First-principles data

| compound | symmetry | system | theory | remark | result | experiment |
|---|---|---|---|---|---|---|
| double perovskite Bi2MnNiO6 | P2_1/c, no. 14 | - | r2SCAN meta-GGA | - | maximum spin magnetic moment on a single atom 3.000 μB | - |
| hexagonal Y2NiMnO6 | P-6m2, no. 187 | - | DFT (PBEsol) | - | total magnetic moment per atom 0.38 μB per atom | Y2NiMnO6 (P21/c): saturation moment per atom = 0.485 μB (polycrystal, magnetisation at 5 K and 5 T) |
| WC-type TaN | - | - | DFT (PBEsol) | - | E_f -1.37 eV per atom | TaN (phase not stated): formation enthalpy = -242.62 kJ/mol (298 K) |
| cubic MgTe | Fm-3m, no. 225 | - | DFT (PBEsol) | - | isotropic Poisson ratio (VRH) 0.229; polycrystalline longitudinal sound velocity 4.391 km/s; transverse sound velocity v_t of the polycrystalline aggregate 2.603 km/s; Θ_D (elastic) 290.7 K | - |
| rhombohedral MgCdSTe | R3m, no. 160 | +1% equibiaxial strain in (11-20) | DFT (PBE) | - | strain along the (11-20) plane normal -0.818 % | - |
| cubic LaB6 | Pm-3m, no. 221 | under an applied pressure of 8 GPa | r2SCAN meta-GGA | without LO-TO splitting | highest-frequency Γ mode without LO–TO splitting 1342 cm^-1 | LaB6 (Pm-3m) at ambient pressure: highest zone-centre phonon = 1258 cm⁻¹ (single crystal, A1g mode, highest of the Raman-active modes, Raman scattering) |
| trigonal YLuO3 | P-3m1, no. 164 | lattice fixed to that of LaLuO3 | mBJ | - | CBM effective mass 1.06 m_e | - |
| hexagonal K5AgS3 | P-62m, no. 189 | +1.5% equibiaxial strain in (0001) | DFT (PBE) | - | CBM effective mass 0.31 m_e | - |
| YInS2Cl2 | - | 2D sheet | DFT (PBE) | - | average nearest-neighbor distance 2.526 Å; thickness t measured between outermost atomic centres 3.298 Å; unit-cell edge length a 7.456 Å; length of lattice vector b 7.610 Å; S-site bond length averaged over the 3 nearest neighbours 2.613 Å | - |
| trigonal Hf2ZrCN2 | P-3m1, no. 164 | ε_[0001] = +2%, uniaxial | DFT (PBEsol) | - | V/N 11.9 Å³ per atom | - |
| orthorhombic Pb3ZrTi2O9 | Cmm2, no. 35 | ε_[010] = +1.2%, uniaxial | DFT (PBE) | - | unit-cell edge length a 5.592 Å; length of lattice vector b 16.92 Å; lattice parameter c 4.489 Å; crystallographic density D_x 7.446 g/cc; average nearest-neighbor distance 2.023 Å; smallest first-neighbour distance of oxygen 1.745 Å | - |
| 2H beta-GaSe | - | - | PBE+D3(BJ) | without LO-TO splitting | highest-frequency Γ mode without LO–TO splitting 304 cm^-1 | highest zone-centre phonon = 306.4 cm⁻¹ (hexagonal layered (beta), single crystal, Raman scattering) |
| Ag3Cl2Br | P-6m2 | - | MACE-MPA-0 (machine-learned potential) | without LO-TO splitting | highest-frequency Γ mode without LO–TO splitting 202 cm^-1 | - |
| tetragonal SrLaCuO4 | I4mm, no. 107 | -3% equibiaxial strain in (001) | DFT (PBEsol) | - | electronic density of states near the Fermi level (within about 0.2 eV) 0.327 states/eV per atom; total energy per atom referenced to zero strain 16.47 meV/atom; mean in-plane stress σ_∥ (positive = tensile) -6.287 GPa | - |
| rhombohedral NaBiS2 | R-3m, no. 166 | -1.5% equibiaxial strain in (0001) | PBE+D3(BJ) | - | total energy per atom referenced to zero strain 3.363 meV/atom; mean in-plane stress σ_∥ (positive = tensile) -1.519 GPa | - |
| hexagonal In2GaAlO6 | P-6m2, no. 187 | - | DFT (PBEsol) | - | lowest zone-center optical phonon frequency (negative if imaginary) 87.40 cm^-1; relative permittivity ε_r (electronic contribution, averaged over directions) 4.231; zero-frequency electronic refractive index (directional average) 2.057; birefringence (n_e − n_o) -0.022 | - |
| Ag2AuI3 | P-3m1 | - | DFT (PBE) | doubtful | electronic density of states near the Fermi level (within about 0.2 eV) 0.202 states/eV per atom | - |
| rhombohedral MnZnC2O6 | R-3, no. 148 | - | MS2 | - | maximum spin magnetic moment on a single atom 4.453 μB | - |
| orthorhombic Mo3SnS8 | Pmm2, no. 25 | +1.2% equibiaxial strain in (010) | PBE+D3(BJ) | doubtful: the average over energy may be far from the value at the Fermi level itself, and can even change the other way | electronic density of states near the Fermi level (within about 0.4 eV) 0.217 states/eV per atom | - |
| hexagonal Co2In2O5 | P6_3/mmc, no. 194 | - | PBE+U | - | maximum spin magnetic moment on a single atom 2.720 μB | - |
| monoclinic CoIr3Si4 | Pm, no. 6 | - | PET-OMat-S (machine-learned potential) | - | lowest zone-center optical phonon frequency (negative if imaginary) 103.8 cm^-1 | - |
| tetragonal MgCu2SnTe4 | I-4, no. 82 | ε_[001] = -1.5%, uniaxial | SCAN | - | V/N 29.4 Å³ per atom | - |
| HfZrN2 | P-3m1 | - | r2SCAN meta-GGA | - | electronic density of states near the Fermi level (within about 0.2 eV) 0.325 states/eV per atom; average band velocity magnitude at E_F 4.214 10⁵ m/s | - |
| monoclinic RhPtCo3Al10 | Pm, no. 6 | +2.25% equibiaxial strain in (001) | rev-vdW-DF2 | - | electronic density of states near the Fermi level (within about 0.4 eV) 0.427 states/eV per atom | - |
| Li2PTaO6 | R3 | - | DFT-LDA | - | V/N 9.2 Å³ per atom | - |
| TaCrAl10 | P312 | - | DFT (PBE) | doubtful | electronic density of states near the Fermi level (within about 0.4 eV) 0.360 states/eV per atom | - |
| BaPbRu2O6 | Imm2 | - | DFT (PBE) | - | crystallographic density D_x 8.235 g/cc; average nearest-neighbor distance 2.135 Å; unit-cell edge length a 5.678 Å; length of lattice vector b 7.992 Å; lattice parameter c 5.712 Å; Ba-site bond length averaged over the 5 nearest neighbours 2.718 Å | - |
| trigonal CdZnO2 | P3m1, no. 156 | +2.4% (0001) biaxial strain, out-of-plane dimension fixed | DFT (PBEsol) | - | total energy per atom referenced to zero strain 10.10 meV/atom; mean in-plane stress σ_∥ (positive = tensile) 5.189 GPa | - |
| TiSn3S8 | R-3m | - | PW91 | - | Θ_D (elastic) 281.9 K | - |
| cubic PdAuAgIn | F-43m, no. 216 | +1.5% equibiaxial strain in (111) | DFT-LDA | - | electronic density of states near the Fermi level (within about 0.2 eV) 0.320 states/eV per atom; average band velocity magnitude at E_F 11.57 10⁵ m/s; total energy per atom referenced to zero strain 6.510 meV/atom; mean in-plane stress σ_∥ (positive = tensile) 4.032 GPa | - |
| V2SnPbH2 | Pmm2 | - | DFT-LDA | - | electronic density of states near the Fermi level (within about 0.2 eV) 0.938 states/eV per atom; maximum spin magnetic moment on a single atom 0.010 μB | - |
| W3ZrS4Se4 | P-6m2 | -2.4% biaxial strain in the (0001) plane | optB88-vdW | - | V/N 20.1 Å³ per atom | - |